Calculated properties

CuAgBr2 in R3m, -2% uniaxial strain along [0001] / PBEsol / average strain perpendicular to the loading direction: 0.917 %
TaNbMo2P4 in P3m1, trigonal / PBE / lattice constant a: 3.284 Å / length of lattice vector c: 13.07 Å / mass per unit volume: 8.024 g/cm³ / average nearest-neighbor distance: 2.494 Å / shortest Mo–neighbor distance in the first coordination shell: 2.465 Å / first-shell Mo bond distance (max.): 2.478 Å
zincblende SnGe / GFN1-xTB (tight binding) / volume: 28.3 Å³ per atom
B2 MnPd / WC / mean density of states in a window of roughly ±0.4 eV centred on E_F: 0.637 states/eV per atom
Pd2Si in P-62m / LDA (VWN) / computed E_g: 0.00 eV; vs lab value: band gap 0 eV (a metal, no gap)
PbZnSeTe in R3m, rhombohedral / MACE-MPA-0 (machine-learned potential) (remark: without LO-TO splitting) / maximum zone-center phonon frequency (no LO-TO splitting): 167 1/cm
RuPt in P-6m2, hexagonal, biaxial ε_∥ = -1.5%, (11-20) plane / PET-OMat-S (machine-learned potential) / elastic strain energy: 7.604 meV/atom / average in-plane stress (σ_xx + σ_yy)/2 (tensile > 0): -5.403 GPa
hcp Cu in P63/mmc / GFN1-xTB (tight binding) / minimum optical phonon frequency ω_min at the Γ point (imaginary modes negative): 66.00 1/cm
IrCo2Al6 in P4/mmm, tetragonal, P = 4 GPa / PBE / volume: 15.3 Å³ per atom
Li2MnCoAs2 in P-4m2, tetragonal, biaxial ε_∥ = -1.2%, (001) plane / MACE-MPA-0 (machine-learned potential) / volume: 14.8 Å³ per atom
ScYN2 in P3m1, trigonal / r²SCAN / average electron effective mass: 0.66 m₀
HfTaCN in P4/mmm / MS2 / mean density of states in a window of roughly ±0.2 eV centred on E_F: 0.311 states/eV per atom / Fermi velocity averaged over the Fermi surface: 9.169 10⁵ m/s
In2Al4Sb3As3 in Cm, monoclinic / MACE-MPA-0 (machine-learned potential) / bulk modulus: 54 GPa
Ge4STeSe2 in Pm, -1% biaxial strain in the (001) plane / PBEsol / average electron effective mass: 0.25 m₀
SrO in P63/mmc, started as P63/mmc / HSE06@PBE / computed lowest direct band-gap energy E_dir: 4.228 eV; vs lab value: SrO (Fm-3m): smallest direct gap 5.79 eV (at X, at an unstated temperature, by optical measurements, on a single crystal)
BiSb3Se6 in R3m, rhombohedral / PBE+D3(BJ) / lattice constant a: 4.054 Å / length of lattice vector c: 56.28 Å / mass per unit volume: 6.517 g/cm³ / average nearest-neighbor distance: 2.850 Å / shortest Se–neighbor distance in the first coordination shell: 2.804 Å / first-shell Se bond distance (max.): 3.055 Å